Calculated properties

hexagonal Cs3K3Pd2Pt in P-62m, No. 189 | PBE | formation energy per atom: 0.04 eV/atom
orthorhombic YCo2B6 in Pmma, No. 51 | PBE | formation energy per atom: -0.44 eV/atom
triclinic Sr2CrN3 in P-1, No. 2 | PBE | formation energy per atom: -0.93 eV/atom
tetragonal Ti4MoB2As in I4/mcm, No. 140 | r2SCAN | formation energy per atom: -0.85 eV/atom
orthorhombic Tl7V2O2Br8 in Immm, No. 71 | r²SCAN+U+rVV10 | formation energy per atom: -1.18 eV/atom
Na5Pd3Pb4 in P-62m | r2SCAN | formation energy per atom: -0.29 eV/atom
rhombohedral Rb4CdCl6 in R-3c, No. 167 | r²SCAN+rVV10 | formation energy per atom: -2.09 eV/atom; vs measured: formation enthalpy = -2180 kJ/mol (by solution calorimetry)
Zr2AgB2 in P63/mmc | r2SCAN | formation energy per atom: -0.59 eV/atom
triclinic ZnGa3AsTe4 in P1, No. 1 | r2SCAN | formation energy per atom: -0.45 eV/atom
hexagonal CaNpF6 in P-6m2, No. 187 | r2SCAN | formation energy per atom: -4.00 eV/atom
cubic MnSe in P-43m, No. 215 | r²SCAN+rVV10 | formation energy per atom: -0.86 eV/atom; vs measured: MnSe (Fm-3m): formation enthalpy = -156 kJ/mol (give or take 0.054, at 298 K, by Knudsen effusion)
rhombohedral Lu3SeSF5 in R3m, No. 160 | r2SCAN | formation energy per atom: -3.60 eV/atom